PET-MAD-S 1.6 (machine-learned potential) gives hexagonal Ga2 Ru1 Sc3 Zn3 in P-62m an elastic stiffness constant C$_{44}$ of 58.68 GPa, a maximum phonon frequency at Γ (simulation cell) of 229.2 cm^-1, a ν$_{VRH}$ of 0.283, a longitudinal sound velocity v$_l$ (polycrystalline) of 4.775 km/s, a transverse wave speed c$_T$ in a polycrystalline solid of 2.625 km/s and a θ$_D$ from the mean sound velocity of 337.9 K.

PET-MAD-S 1.6 (machine-learned potential) predicts that the (11-20) surface plane of rhombohedral C4 Nb1 Ta2 V1 in R-3m (6.2 Å slab) has an E$_{surf}$ of 3.45 J/m².

SOGGA11 gives monoclinic S3 Se1 Sn1 Zn2 in Cm a power reflection coefficient at 589 nm of 20.67 %, an index of refraction at 589 nm of 2.656, an imaginary part of the refractive index at 589 nm of 0.162, an index of refraction at 193 nm of 2.227 and an imaginary part of the refractive index at 193 nm of 1.332.

r²SCAN gives a Zr dopant on a Nb site ($\mathrm{Zr_{Nb}}$) in tetragonal Fe1 Nb4 P1 in P4/mcc (1 of 16 replaced) an energy of substitution of -0.06 eV.

MS0 gives a Sb dopant on a Pb site ($\mathrm{Sb_{Pb}}$) in trigonal Ba3 O9 Pb2 Sc1 in P-3m1 (1 of 4 replaced) (remark: doubtful: it includes the strain energy of another functional's geometry) an energy of substitution of -4.56 eV.

HSE predicts that the (110) surface plane of tetragonal Ga1 Ni2 Sb1 Zr2 in I-42d (6.3 Å slab) (remark: doubtful: it includes the strain energy of another functional's geometry) has an E$_{surf}$ of 2.00 J/m².

SevenNet-l3i5 (machine-learned potential) gives the neutral Cd vacancy ($\mathrm{V_{Cd}}$) (site 2 of 3) in monoclinic Cd4 Mg2 S3 Se3 in P2/m (24-atom host supercell, chemical potentials taken from the elemental phases) a formation energy of 2.30 eV.

HSE gives hexagonal Al1 C2 P1 V4 in P-6m2 a near-Fermi-level density of states (DOS, window half-width ≈ 0.4 eV) of 0.322 states/eV per atom.

HSE predicts that the (100) surface of Au6Ag2Zn3 in C2/m (4.6 Å film) has a near-Fermi-level density of states (DOS, window half-width ≈ 0.2 eV) of 0.217 states/eV per atom.

r²SCAN predicts that the (010) surface plane of monoclinic Gd1 O3 Sc1 in P2$_1$/m (7.7 Å slab) has a net magnetization of 1.40 μB per atom.

HSE predicts that the (110) surface plane of tetragonal Hf2 Rh3 Y1 in P4/mmm (9.1 Å slab) (remark: doubtful: it includes the strain energy of another functional's geometry) has an E$_{surf}$ of 1.50 J/m².

HSE gives a neutral As-on-In antisite (next to 3 As and 1 P) in In5Ga2P2As5 in Imm2 (28-atom cell, from the pure elements) (remark: doubtful: it includes the strain energy of another functional's geometry) a formation energy of 2.21 eV.

r²SCAN gives a neutral Ca-on-La antisite defect ($\mathrm{Ca_{La}}$) in monoclinic Al7 Ca1 Cu2 La2 in C2/m (36-atom simulation cell) a mean outward displacement of first-shell atoms from the defect site of -0.006 Å and a maximum atomic displacement in the host lattice of 0.033 Å.

WC gives monoclinic ordered BaPdSe$_{1.5}$S$_{0.5}$ in Pm an average volume per atom of 27.2 Å3/atom.

DFT-LDA predicts that Ca2MnSbO6 in C2/m (remark: not the ground state) has a maximum atom-resolved spin moment of 3.768 μB.

r²SCAN gives a Bi dopant on a Mo site ($\mathrm{Bi_{Mo}}$) in rhombohedral Al5 Mo1 in R-3c (1 of 8 replaced) an energy of substitution of 5.55 eV.

GGA-PBEsol gives hexagonal Ba1 C1 F2 Mn1 O3 in P6$_3$/m a maximum atom-resolved spin moment of 4.197 μB.

r²SCAN+SOC predicts that a Zn dopant on an Al site ($\mathrm{Zn_{Al}}$) in B8 AlAs (1 of 18 replaced) has a near-Fermi-level density of states (DOS, window half-width ≈ 0.4 eV) of 0.229 states/eV per atom.

GGA-PBEsol predicts that a neutral native Mg interstitial ($\mathrm{Mg_{i}}$) in monoclinic ordered Mg$_{0.2}$Hg$_{0.8}$Te in Cm (30-atom host supercell, chemical potentials taken from the elemental phases) (remark: doubtful) has a formation energy of 0.33 eV.

GGA-PBEsol predicts that the (110) surface of half-Heusler ZrPdGe in F-43m (8.6 Å film) has a CBM depth below vacuum of 3.89 eV.

r²SCAN gives hexagonal VSi$_2$ an average volume per atom of 12.5 Å3/atom. When it is measured, the volume is 12.82 Å³/atom (diffraction).

HSE predicts that the (010) surface of Sc2Se3 in Fddd (5.4 Å film) has an E$_{surf}$ of 0.42 J/m².

GGA-PBEsol gives a Ga dopant on a Nb site ($\mathrm{Ga_{Nb}}$) in hexagonal Li1 Nb1 O2 in P6$_3$/mmc (1 of 8 replaced) an energy of substitution of 4.83 eV.

r²SCAN predicts that an I dopant on a Se site ($\mathrm{I_{Se}}$) (next to 1 Ag and 3 Cr) in tetragonal Ag1 Cr4 Se8 Zn1 in I-4m2 (1 of 16 replaced) has a near-Fermi-level density of states (DOS, window half-width ≈ 0.4 eV) of 0.241 states/eV per atom, a spin polarisation near the Fermi level of 53.66 %, a total spin moment m$_s$ of the cell of 23.13 μB and a maximum atom-resolved spin moment of 3.056 μB.